DFT results

S4W in Ama2, orthorhombic was studied in r2SCAN+rVV10, where its volume equals 29.3 Å³/atom.

Within r2SCAN+rVV10, AuBiO5S in P-1, triclinic is found to have a volume of 15.8 Å³/atom.

AlGe3MoN5 in P63mc, hexagonal was studied in r²SCAN, where its volume equals 12.3 Å³/atom.

Au5PPt4 in Cmmm, orthorhombic was studied in r²SCAN, where its volume equals 16.4 Å³/atom.

SrMg3In in P63mc was studied in r²SCAN, where its volume equals 27.7 Å³/atom.

Within r²SCAN, rutile TiO2 in P42/mnm is found to have a volume of 10.4 Å³/atom. In the lab, it shows a volume of 10.38 Å³/atom (diffraction).

Within r2SCAN+rVV10, SbTaTe6V in P1, triclinic is found to have a volume of 29.5 Å³/atom.

Within r²SCAN, MoO6Y2 in C2/c, monoclinic (NM calculation) is found to have a volume of 12.8 Å³/atom. Experiment gives MoO6Y2 (C2/c) a volume of 12.70 Å³/atom (diffraction).

BeO (beryllium oxide) in Fm-3m, cubic was studied in r²SCAN, where its volume equals 5.9 Å³/atom. In the lab, BeO (P63mc) shows a volume of 6.90 Å³/atom (diffraction).

Sb2Se5Si in P21/c, monoclinic was studied in HSE06+D3, where its volume equals 26.3 Å³/atom.

BCoMnO5 in P-1, triclinic was studied in r2SCAN+U, where its volume equals 8.4 Å³/atom.

CaH6Y3 in R-3m, rhombohedral was studied in r2SCANh, where its volume equals 14.3 Å³/atom.

Within r²SCAN, Mn5Al2Si3 in P4/mmm is found to have a volume of 12.5 Å³/atom.

Within r2SCAN+rVV10, Be2MgTe5Zn2 in P3m1, trigonal is found to have a volume of 25.8 Å³/atom.

Within HSE06, In2MoO5 in P21/c, monoclinic is found to have a volume of 11.9 Å³/atom.

O5Sr2Te in P21/c, monoclinic was studied in r²SCAN, where its volume equals 14.7 Å³/atom.

LiB3O2N2 in P-4m2 was studied in r²SCAN, where its volume equals 6.5 Å³/atom.

CoN2Y2 in I4/mmm, tetragonal was studied in PBEsol, where its volume equals 13.9 Å³/atom.

CaAg4O3 in Ima2 was studied in r²SCAN, where its volume equals 15.3 Å³/atom.

UNb3 in P21/m (no spin) was studied in r²SCAN, where its volume equals 18.4 Å³/atom.

Within r²SCAN, AlBe2Ge2N5 in P21, monoclinic is found to have a volume of 9.4 Å³/atom.

Within r2SCAN+rVV10, Al3CO2 in P3 is found to have a volume of 10.4 Å³/atom.

O5SiSnZn in P-1, triclinic was studied in r2SCAN+rVV10, where its volume equals 12.4 Å³/atom.

CuSi2V in P4/nmm, tetragonal was studied in PBEsol, where its volume equals 12.4 Å³/atom.

Within r²SCAN, Nb5CuB3 in P3m1 is found to have a volume of 14.1 Å³/atom.

Within r2SCAN+rVV10, InScSe3 in F222, orthorhombic is found to have a volume of 24.9 Å³/atom.

Within r2SCAN+rVV10, CuAu5Se3 in P4/nmm is found to have a volume of 18.5 Å³/atom.

O6Rh2SnZn in C2/m, monoclinic was studied in r2SCAN+rVV10, where its volume equals 11.4 Å³/atom.

CuNiHfO4 in P-1 was studied in r2SCAN+U, where its volume equals 10.9 Å³/atom.

Within r²SCAN, FePtZr2 in Pmma, orthorhombic is found to have a volume of 18.5 Å³/atom.

GePdS6Sb2 in C2/m, monoclinic was studied in r2SCAN+rVV10, where its volume equals 23.5 Å³/atom.

Within r2SCAN+rVV10, AlNO4 in P21/c, monoclinic is found to have a volume of 11.3 Å³/atom.